First-principles data

r²SCAN+D4 gives Se substituting for Cl (Se$_{\mathrm{Cl}}$) in orthorhombic lithium chloride (space group Immm) (+1.6% biaxial strain in the (110) plane, 1/16 doping) a total spin moment m$_s$ of the cell of 1 μ_B and a largest single-site spin moment (m$_{max}$) of 0.488 μ_B.
HSE06@PBE gives a two-dimensional crystal of monoclinic germanium phosphide (space group C2/m) (2 monolayers) a computed energy band gap of 1.22 eV. In the lab, bulk GeP (C2/m) shows a band gap of 0.9 eV.
MACE-MPA-0 (machine-learned potential) gives the chalcopyrite cadmium germanium arsenide(110) surface (space group I-42d) (d$_{slab}$ = 6.3 Å) an E$_{surf}$ of 0.46 J m⁻².
r²SCAN predicts that the orthorhombic GeNiPtSi(100) surface (space group Pmn2$_1$) (d$_{slab}$ = 5.3 Å) (remark: doubtful: it includes the strain energy of another functional's geometry) has an E$_{surf}$ of 1.50 J m⁻².
GGA-PBEsol gives the orthorhombic GeSi$_3$Ta$_2$(010) surface (space group Amm2) (d$_{slab}$ = 7.0 Å) an E$_{surf}$ of 2.28 J m⁻².
GLLB-SC predicts that MgHgSe2 (space group P-4m2) has an average electron effective mass of 0.13 m0.
revTPSS predicts that a neutral monovacancy (V$_{\mathrm{Ti}}$) in fcc titanium (27-atom supercell, elemental reference states) (remark: doubtful: it includes the strain energy of another functional's geometry) has a formation energy of 2.42 eV. When Ti (P63/mmc) is measured, the vacancy formation energy is 1.27 eV.
LDA predicts that a neutral Mo self-interstitial (Mo$_{\mathrm{i}}$) in 2H-molybdenum diselenide (space group P6$_3$/mmc) (24-site supercell, μ_Se at the Se-rich limit) (remark: doubtful: it includes the strain energy of another functional's geometry) has a formation energy of 4.93 eV.
r²SCAN predicts that the (11-20) surface of NaHFCl (space group R3m) (4.1 Å film) has a computed lowest direct bandgap of 6.208 eV.
GGA-PBE predicts that a neutral Zn antisite on the Mg site (Zn$_{\mathrm{Mg}}$) in trigonal CdMgO$_3$Zn (space group P3m1) (24 atoms per supercell) has an avg. 1NN radial relaxation around the defect (+ outward, − inward) of 0.025 Å and a largest host-atom relaxation distance of 0.027 Å.
HSE06@PBE gives the orthorhombic GeSi(100) surface (space group Pmna) (6.0 Å slab, dangling bonds saturated with H) a computed energy band gap of 2.05 eV. Experimentally, Si0.5Ge0.5 (alloy, amorphous) has an optical gap of 1.45 eV (film, hydrogenated a-Si,Ge:H, about 50 at.% Ge, glow discharge, Tauc plot).
GGA-PBE gives the orthorhombic Al$_5$As$_3$PSb(010) surface (space group Imm2) (d$_{slab}$ = 8.2 Å) an electron affinity χ of 4.20 eV.